Co2Ga2MnO8 in C2/m
functional: r2SCAN+U
magnetic moment: 0.0 μB per atom

NaBe6Al4SbO15 in R3m
functional: r2SCAN
magnetic moment: 0.0 μB per atom

Ga2O9Pd3 in C2/m
functional: r2SCAN
magnetic moment: 0.0 μB per atom

CdZnP4 in C2
functional: HSEsol
magnetic moment: 0.0 μB per atom

Al2Te5 in I4/m
functional: r2SCAN+rVV10
magnetic moment: 0.0 μB per atom

CoAsS (cobalt arsenide sulfide) in Pmn21
functional: r2SCAN
magnetic moment: 0.0 μB per atom

FeHo7Ni8Sb8 in F-43m
functional: r2SCAN
remark: 4f moments left out
magnetic moment: 0.0 μB per atom

Ge3LiN4 in Aea2
functional: r2SCAN+rVV10
magnetic moment: 0.0 μB per atom

AgFeV2O7 in P-1
functional: r2SCAN+U
magnetic moment: 0.0 μB per atom

Li4UO3NF in Cm
functional: r2SCAN
magnetic moment: 0.0 μB per atom

PdO2 (palladium(IV) oxide) in Pnnm
functional: rev-vdW-DF2
magnetic moment: 0.0 μB per atom

KO2 in C2/c
functional: HSE06+D3
remark: the magnetic order is undecided
magnetic moment: 0.3 μB per atom

Al6Ni5O14 in C2/m
functional: r2SCAN
magnetic moment: 0.0 μB per atom

Ge2Te3 in P-3m1
functional: rev-vdW-DF2
magnetic moment: 0.0 μB per atom

Fe3GaTe2 (iron gallium telluride) in P63/mmc
functional: r2SCAN
remark: the magnetic order is undecided
magnetic moment: 1.2 μB per atom
expt.: saturation moment per atom = 0.8039 μB (hexagonal layered, 2 K, SQUID magnetometry)

InMoO6Sc in Pbcn
functional: r2SCANh
magnetic moment: 0.0 μB per atom

W in Im-3m
functional: r2SCAN
magnetic moment: 0.0 μB per atom

CSe2 (carbon diselenide) in I-42d
functional: HSE06
magnetic moment: 0.0 μB per atom

Ag4MoO4 in I-4
functional: r2SCAN
magnetic moment: 0.0 μB per atom

L12 Cu3Pt
functional: r2SCAN
magnetic moment: 0.0 μB per atom

BiMgO3 in R3
functional: r2SCAN
magnetic moment: 0.0 μB per atom

ScTi(BO3)2 in P2/c
functional: HSE06
remark: the magnetic order is undecided
magnetic moment: 0.1 μB per atom

Fe3Ge3V2 in P-31m
functional: r2SCAN
magnetic moment: 1.0 μB per atom

La3MnN5 in I4/mcm
functional: r2SCAN
magnetic moment: 0.1 μB per atom